GGA-PBEsol run on PbPd6Bi [Amm2] finished: mean atomic volume = 16.6 A^3/atom
GGA-PBEsol run on CePt2Zn3 [P6/mmm] finished: ρ = 11.75 g/cm3, mean nearest-neighbor separation = 2.694 Å, unit cell dimension a = 5.263 Å, c = 4.280 Å, Pt-site bond length averaged over the 12 nearest neighbours = 2.832 Å
r²SCAN run on BaMg2Si2O7 [C2/c], +1.5% biaxial strain in the (001) plane finished: strain energy = 1.549 meV per atom, direction-averaged in-plane stress σ_ip (positive for tension) = 1.193 GPa
GGA-PBEsol run on ScTi3Bi2P2 [P3m1], P3m1 order with 24% unlike pairs finished: mean atomic volume = 19.1 A^3/atom
GGA-PBEsol run on NbC [P-6m2], -1.6% uniaxial strain along [0001] finished: calculated VBM–CBM gap = 0.00 eV [experiment: unstrained NbC (phase not stated): band gap 0 eV (a metal, no gap)]
r²SCAN run on HfTaGe [I4/mmm] finished: compression modulus = 167 GPa
B3PW91 run on rutile GeO2 finished: calculated VBM–CBM gap = 3.47 eV [experiment: band gap 4.68 eV (rutile, 10 K, optical absorption)]
MACE-MPA-0 (machine-learned potential) run on TiTe3 [P4/mmm] finished: mean atomic volume = 28.4 A^3/atom